Within PBEsol, orthorhombic Mg$_{2}$CdSc$_{6}$Hg$_{3}$ (space group Cmmm) is found to have a volume of 21.3 Å³/atom.
Experiment gives KLiSe (P4/nmm) at ambient pressure a volume of 24.62 Å³/atom (diffraction). tetragonal KLiSe (space group P4/nmm) (under an applied pressure of 3 GPa) was studied in SCAN, where its volume equals 22.1 Å³/atom.
Within HSE06, orthorhombic ScMnFe$_{2}$Co$_{2}$ (space group Imm2) (remark: doubtful: it relaxed to a cell whose proportions differ from the given one's by over 8%) is found to have a volume of 14.4 Å³/atom.
Within r2SCAN+SOC, LaScCu2 (space group P4/mmm) is found to have a volume of 20.1 Å³/atom.
Within PET-OMAD-S+D3(BJ) (machine-learned potential), monoclinic ordered Zr$_{0.5}$Ti$_{0.5}$Se$_{1.5}$S$_{1.5}$ (space group Pm) is found to have a volume of 19.0 Å³/atom.
Within PET-OMat-S (machine-learned potential), cubic CoIn$_{4}$ (space group Pm-3m) is found to have a volume of 25.1 Å³/atom.
Within PBEsol+D3, K2PbSe2O8 (space group R-3m) (-0.8% biaxial strain in the (11-20) plane) is found to have a volume of 14.9 Å³/atom.
hexagonal BaAsSi (space group P-6m2) was studied in vdW-DF3-opt2, where its volume equals 27.6 Å³/atom.
tetragonal RbMg$_{4}$Sb$_{3}$ (space group P4/mmm) (under an applied pressure of 2 GPa) was studied in HSE06, where its volume equals 29.1 Å³/atom.
rhombohedral CoPbF$_{6}$ (space group R-3) was studied in PBEsol, where its volume equals 15.3 Å³/atom.
Within r2SCAN, monoclinic La$_{4}$Se$_{3}$SCl$_{4}$ (space group Pm) is found to have a volume of 25.1 Å³/atom.
Within r2SCAN, tetragonal GaAl$_{6}$BN$_{8}$ (space group P-4m2) (ε$_{biax}$ = -1% in the (001) plane) is found to have a volume of 9.8 Å³/atom.
Within LDA, La6Sn3O2 (space group I4/mmm) is found to have a volume of 27.7 Å³/atom.
orthorhombic Mo$_{3}$CuAl$_{2}$ (space group Amm2) was studied in PBEsol, where its volume equals 14.4 Å³/atom.
Within AM05, tetragonal MgCdCu (space group P4/nmm) is found to have a volume of 17.0 Å³/atom.
Within HSE06+D3(BJ), trigonal ordered TaSnS$_{3.5}$Se$_{0.5}$ (space group P3m1) is found to have a volume of 20.1 Å³/atom.
trigonal GaAl$_{5}$As$_{5}$Sb (space group P3m1) was studied in r2SCAN, where its volume equals 23.9 Å³/atom.
Within r2SCAN, Ti4ZnInN2 (space group P-6m2) is found to have a volume of 13.7 Å³/atom.
Within PET-OMat-S (machine-learned potential), HfZr3Ta4N4 (space group I4mm) is found to have a volume of 14.5 Å³/atom.
cubic Rb$_{2}$NaMgF$_{6}$ (space group Fm-3m) was studied in vdW-DF-cx, where its volume equals 15.8 Å³/atom.
Within PET-OMat-S (machine-learned potential), monoclinic ordered WAl$_{0.5}$In$_{0.5}$O$_{4}$ (space group Cm) (remark: doubtful: it relaxed to a cell whose proportions differ from the given one's by over 8%) is found to have a volume of 11.6 Å³/atom.
orthorhombic HgSnSe (space group Cmme) was studied in OFR2, where its volume equals 26.3 Å³/atom.
trigonal Ti$_{2}$Nb$_{4}$C$_{3}$ (space group P-3m1) was studied in PET-OMAD-S (machine-learned potential), where its volume equals 13.5 Å³/atom.
rhombohedral LaSeF (space group R-3m) was studied in PET-MAD-S 1.6 (machine-learned potential), where its volume equals 25.2 Å³/atom.
Within PBEsol, orthorhombic Mn$_{3}$Mo (space group Immm) (ε$_{biax}$ = -2.4% in the (001) plane) is found to have a volume of 11.6 Å³/atom.
In the lab, unstrained K3Zn2F7 (I4/mmm) shows a volume of 14.60 Å³/atom (diffraction). Ruddlesden-Popper K$_{3}$Zn$_{2}$F$_{7}$ (ε$_{biax}$ = +1.6% in the (100) plane) was studied in r2SCAN, where its volume equals 14.7 Å³/atom.
Within MS2, tetragonal Al$_{4}$NPAs$_{2}$ (space group P-42m) is found to have a volume of 18.4 Å³/atom.
When BaAg2Ge2 (I4/mmm) is measured, the volume is 22.42 Å³/atom (diffraction). BaAg2Ge2 (space group I4/mmm) was studied in PBEsol, where its volume equals 22.1 Å³/atom.
trigonal Y$_{3}$PdHg$_{2}$ (space group P-3m1) was studied in LDA, where its volume equals 22.6 Å³/atom.
Within MACE-MPA-0 (machine-learned potential), Mg3Cd3Se5Te (space group P3m1) (-2.4% uniaxial strain along [0001]) is found to have a volume of 29.4 Å³/atom.
monoclinic Sn$_{2}$As$_{2}$Te$_{5}$ (space group Cm) was studied in HSE06, where its volume equals 31.6 Å³/atom.
Within GFN1-xTB (tight binding), orthorhombic Si$_{2}$Ge$_{3}$C (space group Imm2) is found to have a volume of 19.5 Å³/atom.